DFT results

orthorhombic Ni3Ta by EAM (force field) => volume 11.9 Å³ per atom [expt.: volume 12.22 Å³/atom (diffraction)]
SnGeSe2 in Pmc21 by LDA => volume 23.3 Å³ per atom
Cd2TeSe in P-4m2 by GGA-PBEsol => volume 31.3 Å³ per atom
hexagonal boron nitride (BN) in P-6m2 by r2SCAN+rVV10 => volume 8.7 Å³ per atom [expt.: BN (F-43m): volume 5.91 Å³/atom (diffraction)]
indium phosphide (InP) by GGA-PBE => volume 26.4 Å³ per atom [expt.: volume 25.41 Å³/atom (diffraction)]
cubic RhRu3 in Pm-3m by PBEsol+D3(BJ)-ATM => volume 13.2 Å³ per atom
orthorhombic Ga3InP2As2 in Fmm2 by GFN1-xTB (tight binding) => volume 23.6 Å³ per atom
cubic In4CdZnO8 in F-43m by LDA => volume 13.1 Å³ per atom
orthorhombic Nb2AsP in Pmm2 by GGA-PBEsol => volume 16.3 Å³ per atom
trigonal Al2GaAs3 in P3m1 by PET-OMAD-S+D3(BJ) (machine-learned potential) => volume 22.2 Å³ per atom
NbWMo2O8 in P1 by LDA => volume 11.0 Å³ per atom
In2NP in R3m by GGA-PBEsol => volume 20.1 Å³ per atom
monoclinic Bi4TeS3Se2 in P2/m by MACE-MPA-0+D3(BJ) (machine-learned potential) => volume 28.0 Å³ per atom
Cd3WN4 in Pmn21 by r²SCAN => volume 15.5 Å³ per atom
InGaCdO4 in R3m by GGA-PBEsol => volume 12.8 Å³ per atom
monoclinic Ru2GeSi in P2_1 by PET-OMAD-S (machine-learned potential) => volume 13.5 Å³ per atom